Computed values

According to LDA, 2H-niobium disulfide (under uniaxial strain of +1.5% in the [1-100] direction, other dimensions fixed) has a N(E) within ~0.2 eV of E_F of 0.883 states/eV per atom, an E(ε) − E(0) of 2.748 meV/atom and a tension-positive uniaxial stress of 2.940 GPa.
At the LDA level, Heusler TiCo2Al [Fm-3m, cubic] (uniaxial strain ε = +2% along [001]) (remark: doubtful) shows an average volume per atom of 11.5 Å³/atom.
According to r²SCAN, Hf5Ir [C2/m, monoclinic] has an average volume per atom of 20.5 Å³/atom.
At the HSE06+D3 level, C10H6O2 [P-1] shows a computed electronic band gap of 3.83 eV.
According to r2SCAN+rVV10, SrAsH [R3m, rhombohedral] (+1.5% isotropic strain within the (0001) plane) has a reciprocal of the direction-averaged inverse hole effective mass of 0.285 m_0, a median optical transition energy of 4.535 eV, an E(ε) − E(0) of 2.202 meV/atom and a mean in-plane normal stress in the tension-positive convention of 1.098 GPa.
According to rev-vdW-DF2, NaSn2As2 [R-3m] (-0.75% uniaxial strain along [1-100]) has a N(E) within ~0.2 eV of E_F of 0.330 states/eV per atom.
According to r²SCAN, Lu2AsSb [R-3m, rhombohedral] has a formation energy from the elements of -1.44 eV/atom.
At the r2SCAN+D3(BJ) level, PdNb2S6 [C2/m, monoclinic] (+2.4% isotropic strain within the (010) plane) shows an average volume per atom of 20.1 Å³/atom.
According to HSE06+D3(BJ), SiSe2 (silicon diselenide) [P-3m1, trigonal] has a computed electronic band gap of 1.07 eV. In the lab, SiSe2 (phase not stated) shows a band gap of 2.4 eV.
According to RPA@r2SCAN, Rh2CuGe [Fm-3m, cubic] has a formation energy from the elements of -0.40 eV/atom.
According to LDA, MgIrAgIn [P-42m, tetragonal] (remark: doubtful: it includes the strain energy of another functional's geometry) has an energy relative to the F-43m ordering of -5.064 meV/atom.
At the PBEsol level, SrHOI [P63mc, hexagonal] shows an average volume per atom of 22.0 Å³/atom.
At the PET-OMat-S (machine-learned potential) level, TaVAu4Ni2 [C222] shows a lowest zone-center optical phonon frequency (negative if imaginary) of 46.38 cm-1.
At the PBEsol level, Ir2Ni2GeSi [P4mm, tetragonal] shows a N(E) within ~0.2 eV of E_F of 0.857 states/eV per atom, a shear modulus (VRH average) of 59.80 GPa, a Hill-averaged Young's modulus of 166.1 GPa, an elastic stiffness coefficient c11 of 298.5 GPa, an elastic stiffness coefficient c12 of 220.0 GPa and an elastic stiffness coefficient c13 of 204.8 GPa.
According to LAK, Ti4GaS8 [F-43m] has a N(E) within ~0.4 eV of E_F of 0.647 states/eV per atom.
At the r²SCAN level, Ta3Ti2W3 [Immm, orthorhombic] (uniaxial strain ε = +0.8% along [001]) shows a distance from W to its farthest first-shell neighbor of 2.822 angstrom and an average transverse strain of -0.250 %.
At the SCAN level, Pb7Se3Te4 [R-3m, rhombohedral] (uniaxial strain ε = +1.6% along [0001]) shows an average volume per atom of 32.1 Å³/atom.
At the MACE-MPA-0 (machine-learned potential) level, MnCo2Pb [Fm-3m] shows a bulk modulus of 155 GPa.
At the PBEsol level, Rb2SCl4 [I4/mmm, tetragonal] shows a lowest zone-center optical phonon frequency (negative if imaginary) of 33.50 cm-1, an average high-frequency dielectric constant of 2.967, a n_avg (long-wavelength limit, mean over directions) of 1.723 and an extraordinary minus ordinary refractive index of -0.303.
At the PBEsol level, Sr2CoO3Cl [P4/nmm, tetragonal] (AFM stacking of FM (100) layers) shows a N(E) within ~0.4 eV of E_F of 0.563 states/eV per atom, a highest spin magnetic moment among all atomic sites of 1.899 μB and a relative energy (reference: run with ferromagnetic initial moments) of -1.20 meV per Co atom. Experiment gives Sr2CoO3Cl (P4/nmm) an ordered moment of 2.82 μB (for Co, at 3 K, by neutron diffraction, on a powder).
According to r²SCAN, Mg4La2PtLi [Amm2, orthorhombic] has a mass per unit volume of 4.861 g/cc, a mean nearest-neighbour (NN) spacing of 2.862 angstrom, an a-axis lattice constant of 8.403 angstrom, a length of lattice vector b of 4.456 angstrom, a unit-cell parameter c of 10.53 angstrom and an average Li-site bond length (9 nearest neighbors) of 2.994 angstrom.
According to SCAN+rVV10, MgZrPt4Ga2 [Amm2, orthorhombic] (+3% isotropic strain within the (001) plane) has a N(E) within ~0.2 eV of E_F of 0.347 states/eV per atom.
At the r²SCAN level, W5Mo7 [P2/m, monoclinic] (+1% isotropic strain within the (001) plane) (remark: doubtful) shows an optical constant n at 589 nm of 3.840.
According to rVV10, Sn2MnSe3S3 [Cm, monoclinic] (+0.5% isotropic strain within the (001) plane) has a net magnetization of 0.33 μ_B/atom.